First-principles data

## orthorhombic NiGe (Pnma), (100) surface, 10.6 Å film
PET-OMat-S (machine-learned potential) results
surface energy per unit area: 1.6 J/m²

## MoReSe4 (Cm)
PBE+D3(BJ) results
volume per atom: 20 Å³ per atom

## ordered WS<sub>1.5</sub>Se<sub>0.5</sub> (P-6m2), Cl at the Se position, 25% Cl-doped
r²SCAN+rVV10 results
calculated energy gap between occupied and unoccupied states: 0.000 eV

## Si2CGe (Cm), neutral C vacancy (site 1 of 3), 36-atom cell
LDA results
mean radial shift ⟨Δr⟩ of the defect's first neighbours (negative if inward): -0.202 Å
largest host-atom relaxation distance: 1.194 Å

## WSSe (Cm), 2D form, number of layers: 1
LDA results
calculated lowest direct bandgap: 1.732 eV
experiment: WSSe (alloy, P63/mmc): optical gap 1.77 eV (1 layer, micro-photoluminescence peak)

## Be<sub>2</sub>Cd<sub>4</sub>ZnHgSe<sub>8</sub> (Cm)
PBE results
volume per atom: 26 Å³ per atom

## CoAu<sub>3</sub> (Pm-3m), neutral Co vacancy, 32-atom supercell
PBEsol results
N(E) within ~0.4 eV of E<sub>F</sub>: 1.050 states/eV per atom
spin polarisation near the Fermi level: -17.05 %
net spin magnetisation per cell: 1.344 Bohr magnetons
largest local magnetic moment (spin contribution): 1.861 Bohr magnetons

## InGaSe<sub>3</sub> (R3m), 2D form, number of layers: 1
PBE+D4 results
remark: doubtful
valence band maximum below the vacuum level: 6.1 eV

## ordered Sn<sub>0.125</sub>Si<sub>0.875</sub>C (R3m), N at the C position (site 7 of 8), 12.5% N-doped
PBE results
remark: doubtful
net spin magnetisation per cell: 0.344 Bohr magnetons
largest local magnetic moment (spin contribution): 0.087 Bohr magnetons

## Ir<sub>2</sub>PtCu<sub>2</sub>Al<sub>3</sub> (Cmm2), Zn at the Pt position, on 1 of 4 sublattice sites
PBE results
unit cell dimension a: 5.387 Å
b lattice parameter: 7.601 Å
cell length c: 5.432 Å
mean dopant–neighbour distance over the 12 closest atoms: 2.702 Å
volume change per atom: -0.048 %

## NbSnS<sub>4</sub> (P2/m), 2D form, number of layers: 1
optB88-vdW results
formation energy: -0.7 eV atom⁻¹

## zinc-blende InP, (110) slab, 8.2-Å-thick slab
PBE+D3 results
calculated lowest direct bandgap: 1.487 eV
experiment: bulk InP (cubic (-43m), F-43m): band gap 1.35 eV

## Mg4ZnO5 (Immm), (001) surface, 7.4 Å film
PBEsol+D3(BJ) results
valence band maximum below the vacuum level: 4.2 eV

## ordered Si<sub>1.5</sub>Ge<sub>0.5</sub>C (Pmm2), neutral C vacancy (site 2 of 3), 24-atom supercell
PBEsol results
mean radial shift ⟨Δr⟩ of the defect's first neighbours (negative if inward): -0.161 Å
largest host-atom relaxation distance: 0.327 Å

## ordered CdSe<sub>0.75</sub>Te<sub>0.25</sub> (Pmm2)
PBE results
D<sub>calc</sub>: 5.394 g/cm^3
mean distance to the closest neighbouring atom: 2.709 Å
unit cell dimension a: 4.464 Å
b lattice parameter: 8.929 Å
cell length c: 6.289 Å
mean nearest-neighbour (NN) distance of selenium for a coordination number of 4: 2.698 Å

## fcc Au, (111) slab, 9.6-Å-thick slab
PBE results
mean distance to the closest neighbouring atom: 2.944 Å
slab thickness d between the centres of the outermost atoms: 7.223 Å
minimum nearest-neighbour distance: 2.935 Å